Q: What does WC give for Ti₄NbN₅ [C2/m, #12] (remark: doubtful: it includes the strain energy of another functional's geometry)?
A: The heat of formation is -1.79 eV/atom.

Q: What does PET-MAD-S 1.6 (machine-learned potential) give for Mo₂S₃Te [Pmn2₁, #31] (remark: doubtful: it includes the strain energy of another functional's geometry)?
A: The heat of formation is -0.81 eV/atom.

Task: estimate the SevenNet-l3i5 (machine-learned potential) result for Co3PdGeSi3 [R3].
Answer: heat of formation -0.45 eV/atom

Experiment gives Mg3As2 (phase not stated) a formation enthalpy of -88.8 kcal/mol (298 K).
Task: estimate the PBE+D3(BJ) result for beta-Mg3As2 [P-3m1].
Answer: heat of formation -0.62 eV/atom

Q: What does r2SCAN give for GaAl₃As₃Bi [R3m, #160]?
A: The heat of formation is -0.37 eV/atom.

Task: estimate the PBEsol result for HfZrO4 [P4/nbm].
Answer: heat of formation -3.54 eV/atom

Task: estimate the r2SCAN result for Cu6SnGa [Pmm2] (remark: doubtful: it includes the strain energy of another functional's geometry).
Answer: heat of formation -0.03 eV/atom

Q: What does PBEsol give for K2CuFeBr6 [P4/mmm] (remark: doubtful: it includes the strain energy of another functional's geometry)?
A: The heat of formation is -1.01 eV/atom.

Task: estimate the rev-vdW-DF2 result for WNb₃Te₈ [Imm2, #44].
Answer: heat of formation -0.34 eV/atom

Task: estimate the optB88-vdW result for LiInI₄ [R-3m, #166].
Answer: heat of formation -1.00 eV/atom

Task: estimate the PBEsol result for LaTaO₄ [Cmc2₁, #36].
Answer: heat of formation -3.31 eV/atom

In the lab, NaHF2 (R-3m) shows a formation enthalpy of -920.5 kJ/mol (298.15 K, evaluated thermochemical table).
Q: What does RPBE give for NaHF2 [R-3m]?
A: The heat of formation is -2.30 eV/atom.

Q: What does rev-vdW-DF2 give for PbCdSe₂ [P-6m2, #187]?
A: The heat of formation is -0.29 eV/atom.

Task: estimate the PBE result for LiAgNiTe₂ [C2/m, #12] (remark: doubtful: it includes the strain energy of another functional's geometry).
Answer: heat of formation -0.06 eV/atom

Q: What does PBEsol give for a sheet of CuPbO₂?
A: The heat of formation is -0.76 eV/atom.

Task: estimate the PBE result for TaCrC₂ [P4/mmm, #123].
Answer: heat of formation -0.22 eV/atom